Calculated properties

| Compound | Space group | Case | Theory | Remark | Result | experimental value |
|---|---|---|---|---|---|---|
| AuPd4Zn2Zr | R-3m | pressure: 2.5 GPa | PBE | - | lattice constant a 4.482 Å; lattice constant c 21.97 Å; density 11.01 g/cm³; mean distance to the nearest neighbour 2.704 Å; shortest distance from Zr to its first shell of neighbours 2.660 Å; longest distance from Zr to its first shell of neighbours 2.741 Å | - |
| B6La | Pm-3m | - | PBEsol | - | density of states within about 0.2 eV of the Fermi level 0.126 states/eV per atom | - |
| C2Cr2TiW | P4mm | uniaxial strain ∥ [110]: +1.5% | PBEsol | - | mean transverse strain -0.268 % | - |
| BiGa3GeTe7 | P3m1 | (0001) biaxial strain, ε = +1.5% | r2SCAN+rVV10 | - | strain normal to the (0001) plane -1.534 % | - |
| rhombohedral KNbO3 | R3m | uniaxial strain ∥ [11-20]: -0.5% | PBE | - | lowest optical phonon at the zone centre (negative if imaginary) 173.1 cm⁻¹; mean electronic relative permittivity 5.130; long-wavelength refractive index (mean over directions) 2.265 | unstrained KNbO3 (Amm2): electronic permittivity 4.5 (single crystal, at 1060 nm, square of refractive index at 1.06 um), refractive index 2.21 (single crystal) |
| ordered GaP0.5As0.5 | P-4m2 | (100) biaxial strain, ε = +1% | PBEsol | - | lowest optical phonon at the zone centre (negative if imaginary) 68.94 cm⁻¹ | - |
| Ag5NiSn2 | Pmm2 | uniaxial strain ∥ [001]: +0.8% | LDA | - | lattice constant a 4.574 Å; lattice constant b 5.666 Å; lattice constant c 5.144 Å; density 10.41 g/cm³; mean distance to the nearest neighbour 2.761 Å; shortest distance from Sn to its first shell of neighbours 2.683 Å | - |
| Na2Mn2Sb2O7 | P-3m1 | - | PBE+U | - | magnetic moment 0.61 μB/atom | - |
| LiNiSi2 | Cmcm | - | LDA | - | formation energy -0.33 eV/atom | - |
| Mg2O3Zn | I4/mmm | (001) plane strained biaxially by +1.6%, remaining dimensions unchanged | GLLB-SC | - | electron effective mass 0.35 m_e | - |
| As2MnNb | P-3m1 | (0001) biaxial strain, ε = +1% | LDA | - | density of states within about 0.2 eV of the Fermi level 0.673 states/eV per atom; mean Fermi velocity 2.910 10⁵ m/s; spin polarisation near the Fermi level -21.18 %; largest spin moment on one atom 2.108 μB | - |
| PtCoNi2Ge2Si2 | Pm | - | PET-OMat-S (machine-learned potential) | - | lowest optical phonon at the zone centre (negative if imaginary) 104.6 cm⁻¹ | - |
| zinc-blende Sn0.5Ge0.5 | - | - | PBEsol | - | bulk modulus 52 GPa | - |
| Mo2S2SeTe | P3m1 | - | r2SCAN+rVV10 | without LO-TO splitting | highest zone-center phonon 447 cm-1 | - |
| Co3NiRu3 | R3m | - | PBEsol | - | lattice constant a 2.584 Å; lattice constant c 43.05 Å; density 10.78 g/cm³; mean distance to the nearest neighbour 2.493 Å; shortest distance from Co to its first shell of neighbours 2.425 Å; longest distance from Co to its first shell of neighbours 2.584 Å | - |
| ReS2Se2Ta | P-6m2 | - | r2SCAN | - | density of states within about 0.2 eV of the Fermi level 0.556 states/eV per atom; spin polarisation near the Fermi level 39.46 %; largest spin moment on one atom 0.572 μB | - |
| CuO4Pb2Zn | P4/mmm | - | r2SCAN | - | density of states within about 0.2 eV of the Fermi level 0.103 states/eV per atom | - |
| O5Ta2 | Cmmm | - | r2SCAN | doubtful | electron effective mass 0.43 m_e | - |
| AgCuNi4Sn2 | R-3m | uniaxial strain ∥ [0001]: +2.25% | PBEsol | - | volume 13.6 Å³/atom | - |
| BaHI | P4/nmm | [100]–[001] shear strain: +1.12% | HSE06 | - | computed smallest direct gap 3.824 eV | - |
| Cl3CoCs | R-3m | - | WC | not the ground state | magnetic moment 0.60 μB/atom | - |
| N7V6Zr | R-3 | - | r2SCAN | - | volume 9.2 Å³/atom | - |
| AlAs2B3N2 | P3m1 | - | LDA | - | density of states within about 0.2 eV of the Fermi level 0.022 states/eV per atom | - |
| CoGe2Si2Ti | R3m | - | MACE-MPA-0 (machine-learned potential) | - | formation energy -0.28 eV/atom | - |
| CdGa2O4 | I-4 | - | MACE-MPA-0 (machine-learned potential) | - | elastic constant C44 39.53 GPa; Poisson's ratio (Hill average) 0.328; longitudinal speed of sound in a polycrystal 4.672 km/s; transverse speed of sound in a polycrystal 2.366 km/s; elastic Debye temperature 319.6 K | - |
| BrGa2P | P-6m2 | - | PBE | - | hole mass (harmonic mean over directions) 0.867 m_e | - |
| Si2TiV | Cmmm | uniaxial strain ∥ [001]: +1.5% | MS2 | doubtful | mean Fermi velocity 3.554 10⁵ m/s | - |
| CdMnS2 | Cm | +2.4% uniaxial strain along [100] | PET-OMat-S+D3(BJ) (machine-learned potential) | - | volume 23.2 Å³/atom | - |
| AlAsGaIn2P3 | Pmm2 | pressure: 1 GPa | PBE | - | lattice constant a 4.069 Å; lattice constant b 8.115 Å; lattice constant c 5.773 Å; density 4.305 g/cm³; mean distance to the nearest neighbour 2.447 Å; shortest distance from In to its first shell of neighbours 2.542 Å | - |
| AlBiO3 | R-3 | (0001) biaxial strain, ε = +2.4% | PBEsol+D3(BJ) | - | computed smallest direct gap 3.104 eV | - |
| rock-salt AlN | - | (111) biaxial strain, ε = +2% | PBEsol | - | computed smallest direct gap 4.913 eV | AlN (F-43m): smallest direct gap 5.93 eV (film, spectroscopic ellipsometry) |
| Eu2SSe | R-3m | - | r2SCAN+rVV10 | - | magnetic moment 3.50 μB/atom | - |